Simulation summary

DFT-LDA gives RbAgSiF$_{6}$ (space group #149) an electron band mass of 0.63 m0.
HSE06 hybrid DFT predicts that VAu3 (space group Pm-3m) has a V/N of 17.5 Å3/atom.
r²SCAN+rVV10 gives WSTe (space group #10) an average first-shell bond length around the W site of 2.421 Å.
PET-OMAD-S (machine-learned potential) gives Mg2LaSi2 (space group P4/mmm) a V/N of 21.0 Å3/atom.
r²SCAN+D3(BJ) predicts that skippenite (Bi$_{2}$Se$_{2}$Te) (+2.4% uniaxial strain along [0001]) has a V/N of 31.3 Å3/atom. Measurements on unstrained Bi2Se2Te (R-3m) find a volume of 29.43 Å³/atom (diffraction).
PET-MAD-S 1.6 (machine-learned potential) predicts that Cu$_{2}$GaAlO$_{4}$ (space group #164) (-0.8% biaxial strain in the (0001) plane) has a strain energy of 1.411 meV atom⁻¹ and a mean biaxial stress (tension positive) of -2.765 GPa.
DFT (PBEsol) predicts that Hg$_{3}$PbTe$_{4}$ (space group #221) has a V/N of 28.6 Å3/atom.
PET-OMat-S (machine-learned potential) gives Co$_{2}$MnGa (space group #123) (P4/mmm order with 67% unlike pairs) a V/N of 11.7 Å3/atom.
r²SCAN+rVV10 gives Mg$_{2}$Zr$_{2}$PdPtIn$_{2}$ (space group #115) a reflectance R at λ = 589 nm of 44.64 %, a real refractive index (589 nm) of 2.643, a k at 589 nm of 2.413, a real refractive index (193 nm) of 1.560 and a k at 193 nm of 2.249.
DD-r²SCANH gives Cs$_{2}$AlGaC$_{4}$O$_{12}$ (space group #2) a calculated band gap of 8.37 eV.
WC gives PuAl (space group #123) a magnetic moment of 2.61 μB/atom.
r2SCAN meta-GGA gives BeZn$_{5}$Te$_{6}$ (space group #156) a unit-cell parameter a of 4.259 Å, a c lattice constant of 21.09 Å, a ρ$_{calc}$ of 5.519 g/cm^3 and a mean nearest-neighbour distance of 2.597 Å.